Calculated properties

CuB2O4 in C2/c
functional: hybrid DFT (HSE06)
remark: not the ground state
volume: 8.1 A^3/atom
observed: CuB2O4 (I-42d): volume = 8.82 Å³/atom (diffraction)

B19 TiPd in Pmma, +2.4% biaxial strain in (100), no Poisson relaxation
functional: DFT (r2SCAN)
mean distance to the closest neighbouring atom: 2.738 angstrom
minimum first-shell distance around Pd: 2.738 angstrom
maximum distance from Pd to its first-shell neighbors: 2.967 angstrom